At the PET-OMat-S (machine-learned potential) level, NaSbF6 in Fm-3m shows an average volume per atom of 19.0 A^3/atom. When NaSbF6 (Fm-3m) is measured, the volume is 17.13 Å³/atom (diffraction).
According to GGA-PBEsol, full-Heusler ScNi2Sn has an average volume per atom of 14.7 A^3/atom. In experiments on it, the volume is 15.10 Å³/atom (diffraction).
At the GGA-PBE level, NbSiC2 in P-4m2 shows an average volume per atom of 12.5 A^3/atom.
At the GGA-PBE level, zinc-blende boron phosphide in F-43m shows an average volume per atom of 11.8 A^3/atom. In experiments on BP (F-43m), the volume is 11.68 Å³/atom (diffraction).